DFT results

crystal & space group & case & theory & remark & result & experimental value \\
\hline
matlockite-type lanthanum oxide chloride(100) surface & - & 12.4 Å thick film & GGA-PBE & - & E$_{vac}$ − E$_{CBM}$ 1.67 eV & - \\
intermetallic Y$_{2}$InCu & P4/mmm & neutral V$_{\mathrm{Cu}}$ defect, pure-element reservoirs, 32-atom supercell & r²SCAN+SOC & doubtful: it includes the strain energy of another functional's geometry & defect formation enthalpy ΔH$_{f}$ 0.72 eV & - \\
ordered In0.5Ga0.5AlO3 & R3, No. 146 & - & GGA-PBEsol & - & crystal density 5.720 g/cm3; mean NN distance 1.911 Å; lattice constant a 5.022 Å; c lattice constant 13.34 Å; average distance between Ga and its 6 nearest neighbours 2.015 Å; average distance between In and its 6 nearest neighbours 2.180 Å & - \\
CoC2N2S2 & C2/m & - & rev-vdW-DF2 & - & cell volume per atom 14.7 Å3/atom & volume = 16.72 Å³/atom (300 K, diffraction) \\
Si$_{3}$C & P$\bar{4}$m2 & Al$_{\mathrm{Si}}$ defect (next to 4 Si), dopant: Al, 16.7% & r2SCAN meta-GGA & - & lattice constant a 3.285 Å; c lattice constant 5.435 Å; average of the 4 shortest interatomic distances from the doping site 2.377 Å; change in average atomic volume -0.154 % & - \\
SiGe(100) surface & Pnma & d$_{slab}$ = 19.6 Å, hydrogen termination & HSE06 hybrid DFT & - & calculated energy gap 1.11 eV & Si0.5Ge0.5 (alloy, amorphous): optical gap = 1.45 eV (film, hydrogenated a-Si,Ge:H, about 50 at.% Ge, glow discharge, Tauc plot) \\
c-boron monophosphide(110) surface & - & 11.2 Å thick film & HSE06@PBE & - & E$_{vac}$ − E$_{CBM}$ 4.97 eV & - \\
Bi2GaAlSb4 & I-42m & - & PET-MAD-S 1.6 (machine-learned potential) & - & C$_{11}$ 36.79 GPa; C$_{12}$ 35.93 GPa; C$_{13}$ 35.07 GPa; C$_{33}$ 70.63 GPa; C$_{44}$ -35.76 GPa; largest normal-mode wavenumber at the simulation cell's Brillouin-zone center 280.1 1/cm & - \\
magnesium iron fluoride MgFeF$_{4}$ & Cmmm & - & GGA-PBEsol & - & lattice constant a 6.673 Å; b 6.826 Å; c lattice constant 3.018 Å; crystal density 3.772 g/cm3; mean NN distance 1.994 Å; separation of the closest pair of atoms 1.981 Å & - \\
montroydite (mercury oxide) & Pnma & F$_{\mathrm{O}}$ defect, 1-in-16 replacement & DFT-LDA & - & calculated widest band gap in the vicinity of the Fermi level 0.537 eV; calculated gap between the highest occupied and lowest unoccupied levels 0.000 eV & undoped HgO (Pnma): band gap = 2.21 eV (300 K) \\
Cd2Zn3S3Te2 & R3m & Cl substituting for Te (site 2 of 2), 1 in 8 & PET-OMat-S (machine-learned potential) & - & energy of substitution -0.39 eV & - \\
V2NbC3 & P-3m1 & - & r2SCAN meta-GGA & - & density of states N(E) averaged over approximately E$_{F}$ ± 0.4 eV 0.500 states/eV per atom & - \\
titanium iron tin carbide Ti$_{2}$Fe$_{4}$SnC & P4/mmm & - & DFT-LDA & - & density of states N(E) averaged over approximately E$_{F}$ ± 0.4 eV 0.582 states/eV per atom & - \\
intermetallic Au$_{9}$Cd$_{3}$SnPb$_{2}$ & R3 & - & revPBE & - & cell volume per atom 23.5 Å3/atom & - \\
MgZnGe$_{2}$O$_{6}$ & Cm & - & GGA-PBE & - & enthalpy of formation -1.74 eV atom⁻¹ & - \\
cadmium(II) oxide & F$\bar{4}$3m & - & SevenNet-0 (machine-learned potential) & - & cell volume per atom 17.1 Å3/atom & CdO (Fm-3m): volume = 12.95 Å³/atom (diffraction) \\